Calculated properties

Q: What does HSE06 give for orthorhombic barium cuprate [No. 63]?
A: The calculated bandgap energy is 3.12 eV.

Q: What does r2SCAN+rVV10 give for rhombohedral Mg4NiS5 [No. 166]?
A: The E_form is -1.42 eV atom⁻¹.

Q: What does diffusion Monte Carlo on cohesion (with LDA's fixed nodes) give for monoclinic SeI2O6 [No. 15]?
A: The cohesive energy E_coh from diffusion quantum Monte Carlo is 2.63 eV atom⁻¹.

Q: What does a fit to the RPA's screening (on r2SCAN's bands) give for cubic potassium hydride [No. 225]?
A: The screening wavenumber is 1.15 Å⁻¹.

Task: estimate the r²SCAN result for tetragonal MgMn2Ni4Sn [No. 123].
Answer: net magnetization 1.23 μB per atom

Q: What does r²SCAN give for monoclinic RbAl2F7 [No. 13]?
A: The calculated bandgap energy is 8.47 eV.

Q: What does r²SCAN give for tetragonal Ti4PdCd [No. 123]?
A: The bulk modulus is 125 GPa.

Q: What does r²SCAN give for orthorhombic Cs2HgNi2S4 [No. 69]?
A: The E_form is -0.70 eV atom⁻¹.

Q: What does r2SCAN+rVV10 with independent particles and HSE06's gap, at long wavelengths give for orthorhombic cesium cadmium tribromide [No. 74] (gap: HSE06, wavelength: 589, thickness: 500)?
A: The index of refraction n(λ → ∞) at the independent-particle level is 1.94 and the Δn(ω→0) in the IPA is 0.001.
In experiments on CsCdBr3 (P63/mmc), the refractive index is 1.76 (at 1000 nm, quoted in a review table).

Task: estimate the r²SCAN result for orthorhombic SrZn2 [No. 63] (nonmagnetic calculation).
Answer: volume per atom 26.6 Å3/atom
Experiment gives SrZn2 (Imma) a volume of 24.28 Å³/atom (diffraction).

Q: What does r²SCAN give for Mo2Mn4AlSi [R-3m]?
A: The ρ_calc is 6.91 g/cm^3, the atomization energy per atom is 4.15 eV atom⁻¹ and the electronic density of states at the Fermi level N(E_F) is 0.38 per eV per atom.

Task: estimate the r²SCAN result for LaCuSnS3 [Cmcm].
Answer: calculated min. direct gap 0.43 eV

Task: estimate the r²SCAN result for Li9BN4 [P2/m].
Answer: E_form -0.63 eV atom⁻¹

Task: estimate the PBE result for Ta4Nb2As3 [Amm2].
Answer: ρ_calc 11.60 g/cm^3, energy relative to competing phases 87 meV/atom, atomization energy per atom 6.54 eV atom⁻¹ and electronic density of states at the Fermi level N(E_F) 0.61 per eV per atom

Q: What does r²SCAN give for monoclinic Sr2GaSbO6 [No. 12]?
A: The volume per atom is 12.2 Å3/atom.

Q: What does HSE06 give for cubic zinc(II) chloride [No. 205]?
A: The calculated bandgap energy is 3.61 eV.

Task: estimate the r2SCAN+rVV10 result for orthorhombic Na2AgAs [No. 63].
Answer: bulk modulus 34 GPa

Task: estimate the r²SCAN result for tetragonal ZrZn2Al [No. 123].
Answer: volume per atom 16.5 Å3/atom

Q: What does r²SCAN give for monoclinic Na2MnSe3 [No. 12]?
A: The E_form is -0.99 eV atom⁻¹.

Task: estimate the r²SCAN result for rhombohedral BaSc2Si2O8 [No. 148].
Answer: ρ_calc 3.95 g/cm^3, energy relative to competing phases 107 meV/atom and atomization energy per atom 6.59 eV atom⁻¹

Task: estimate the r²SCAN result for monoclinic Ca2PbIrO6 [No. 7].
Answer: calculated bandgap energy 0.24 eV

Q: What does r2SCAN+U give for tetragonal K2NaCrF6 [No. 123]?
A: The ρ_calc is 3.12 g/cm^3 and the energy relative to competing phases is 172 meV/atom.

Task: estimate the r²SCAN result for tetragonal MgMnGe [No. 129].
Answer: maximum local magnetic moment 3.80 μB, magnetisation μ_0M 0.00 T, absolute value of the spin polarization at E_F 0.0 % and E(lowest non-FM order) − E(FM) -190 meV per magnetic atom

Task: estimate the r²SCAN result for orthorhombic perovskite SrTcO3 [No. 62].
Answer: ρ_calc 6.27 g/cm^3 and atomization energy per atom 5.74 eV atom⁻¹